Task: estimate the DFT-PBE result for In3GaN4 (P3m1) (uniaxial strain ∥ [0001]: +1.6%).
Answer: unit cell dimension a 3.479 Å, lattice constant c 11.55 Å, volumetric mass density 6.447 g/cm3, average nearest-neighbour interatomic distance 2.104 Å, smallest first-neighbour distance of nitrogen 1.964 Å and maximum first-shell N–neighbour separation r_max 2.220 Å

Q: What does SevenNet-0 (machine-learned potential) give for Zn3SeTe2 (I-4m2)?
A: The bulk modulus K is 46 GPa.

Q: What does PET-OMAD-S (machine-learned potential) give for ZrSnSe2Te2 (P2/m) (remark: doubtful: it includes the strain energy of another functional's geometry)?
A: The formation energy per atom is -0.63 eV/atom.

Task: estimate the DFT-PBEsol result for CuAu-ordered InGaSb2 (P-4m2).
Answer: bulk modulus K 47 GPa

Task: estimate the PET-OMAD-S (machine-learned potential) result for WPN3 (Amm2) (+2% biaxial strain in the (010) plane).
Answer: strain energy 14.13 meV atom⁻¹ and ⟨σ∥⟩ (tension positive) 8.350 GPa

Task: estimate the DFT-PBE result for CuAu-ordered Ga2PAs (P-4m2) (-1% biaxial strain in the (001) plane).
Answer: lowest zone-centre optic mode frequency (negative when imaginary) 84.29 1/cm

Q: What does DFT-PBE give for Y2ScInN4 (R3m) (-1.5% equibiaxial strain in (0001))?
A: The hole effective mass (harmonic mean over directions) is 0.435 m_e, the strain energy is 7.580 meV atom⁻¹ and the ⟨σ∥⟩ (tension positive) is -5.978 GPa.

Task: estimate the TPSS result for MgSn5O6 (Pm) (5 GPa).
Answer: hole effective mass (harmonic mean over directions) 0.759 m_e

Task: estimate the DFT-PBEsol result for Ge2N2O (Cmc2_1).
Answer: mean atomic volume 13.8 A^3/atom
As measured, it has a volume of 13.68 Å³/atom (diffraction).

Task: estimate the BLYP result for PbRu2SnO6 (P4/mmm) (remark: doubtful: it includes the strain energy of another functional's geometry).
Answer: formation energy per atom -0.92 eV/atom

Task: estimate the SevenNet-l3i5 (machine-learned potential) result for Zr5AgSn3 (P6_3/mcm).
Answer: Hill shear modulus 40.13 GPa, Young's modulus E in the Hill approximation 107.0 GPa, elastic stiffness constant C11 171.9 GPa, elastic stiffness constant C12 83.75 GPa, elastic stiffness constant C13 67.93 GPa and elastic stiffness constant C33 175.9 GPa

Task: estimate the DFT-PBEsol result for Sr3Zr2TiO9 (Cmmm).
Answer: effective mass of electrons 0.64 m_e

Q: What does rev-vdW-DF2 give for GeGa4Te7 (P-3m1) (uniaxial strain ∥ [1-100]: -1%)?
A: The unit cell dimension a is 4.092 Å, the lattice constant c is 21.91 Å, the volumetric mass density is 6.466 g/cm3, the average nearest-neighbour interatomic distance is 2.811 Å, the smallest first-neighbour distance of gallium is 2.747 Å and the maximum first-shell Ga–neighbour separation r_max is 3.076 Å.

Task: estimate the DFT-r2SCAN result for TaNb2AsO10 (Pm).
Answer: effective mass of electrons 1.02 m_e

Task: estimate the DFT-PBEsol result for antifluorite K2Se (Fm-3m) (+3% biaxial strain in the (001) plane, other dimensions held).
Answer: static k value 6.8

Q: What does PET-OMat-S+D3(BJ) (machine-learned potential) give for sodium magnesium fluoride (NaMgF3) (Pnma) (+1.5% equibiaxial strain in (001))?
A: The mean atomic volume is 11.6 A^3/atom.
As measured, unstrained NaMgF3 (Pnma) has a volume of 11.21 Å³/atom (200 K, diffraction).

Task: estimate the r²SCAN+rVV10 result for SnMoTe4 (P2/m) (remark: doubtful: it includes the strain energy of another functional's geometry).
Answer: formation energy per atom -0.10 eV/atom

Task: estimate the PET-OMAD-S (machine-learned potential) result for SrTaP2Br (Ima2) (remark: without LO-TO splitting).
Answer: highest optical phonon frequency at Γ 525 1/cm

Task: estimate the PET-MAD-S 1.6 (machine-learned potential) result for Sn9Si3O16 (C222) (-3% equibiaxial strain in (001)).
Answer: strain energy 16.01 meV atom⁻¹ and ⟨σ∥⟩ (tension positive) -6.405 GPa

Q: What does DFT-r2SCAN give for AgHgPS3 (Cc)?
A: The formation energy per atom is -0.21 eV/atom.

Task: estimate the DFT (LDA) result for Sc2YN3 (P-3m1).
Answer: formation energy per atom -2.28 eV/atom

Q: What does DFT-PBE give for TiHfO4 (F-43m)?
A: The computed band gap is 3.97 eV.
In the lab, TiHfO4 (orthorhombic, Pbcn) shows an optical gap of 3.42 eV (film, annealed, indirect allowed transition, XPS Hf:Ti 0.38:0.62, optical absorption).

Task: estimate the Tersoff (force field) result for 2H-SiGe.
Answer: Hill shear modulus 56.95 GPa, Young's modulus E in the Hill approximation 140.1 GPa, elastic stiffness constant C11 166.6 GPa, elastic stiffness constant C12 52.45 GPa, elastic stiffness constant C13 39.88 GPa and elastic stiffness constant C33 179.2 GPa

Task: estimate the r²SCAN+rVV10 result for 1T-platinum(IV) sulfide (lattice fixed to that of PtSe2) (remark: doubtful: it relaxed to a cell whose proportions differ from the given one's by over 8%; without LO-TO splitting).
Answer: highest optical phonon frequency at Γ 314 1/cm
In experiments on PtS2 (P-3m1), the highest zone-centre phonon is 343 cm⁻¹ (film, Raman).

Q: What does DFT-PBE give for NbMoN2 (P-3m1) (-0.8% biaxial strain in the (0001) plane)?
A: The unit cell dimension a is 2.873 Å, the lattice constant c is 5.789 Å, the volumetric mass density is 8.706 g/cm3, the average nearest-neighbour interatomic distance is 2.192 Å, the smallest first-neighbour distance of molybdenum is 2.183 Å and the maximum first-shell Mo–neighbour separation r_max is 2.183 Å.

Q: What does DFT-PBEsol give for LaYAl2O6 (P4/mmm)?
A: The formation energy per atom is -3.39 eV/atom.

Q: What does GFN1-xTB (tight binding) give for Al2PAs (P3m1) (+1% uniaxial strain along [0001])?
A: The mean atomic volume is 21.6 A^3/atom.

Task: estimate the DFT-PBEsol result for Rb2Pd3Se4 (Fddd) (uniaxial strain ∥ [010]: +1%).
Answer: unit cell dimension a 6.314 Å, cell length b 11.19 Å, lattice constant c 26.93 Å, volumetric mass density 5.627 g/cm3, average nearest-neighbour interatomic distance 2.709 Å and smallest first-neighbour distance of rubidium 3.607 Å
Measurements on Rb2Pd3Se4 (Fddd) find a = 6.353, b = 11.076, c = 27.092 Å (powder X-ray diffraction, on the paper's own axes).

Task: estimate the r²SCAN+D3(BJ) result for WZrS4 (P-3m1).
Answer: mean atomic volume 20.0 A^3/atom

Q: What does DFT-PBEsol give for MnFePtPd (Pmmm) (on the lattice of MnFePtNi)?
A: The magnetic moment is 1.73 Bohr magnetons per atom.

Task: estimate the PET-OMAD-S (machine-learned potential) result for RuPdNi2Si4 (Pm) (uniaxial strain ∥ [010]: +1.5%).
Answer: strain energy 0.807 meV atom⁻¹ and uniaxial tensile stress (negative in compression) 1.261 GPa

Q: What does DFT-r2SCAN give for AgRu3 (Pm-3m) (remark: doubtful)?
A: The mean atomic volume is 14.7 A^3/atom.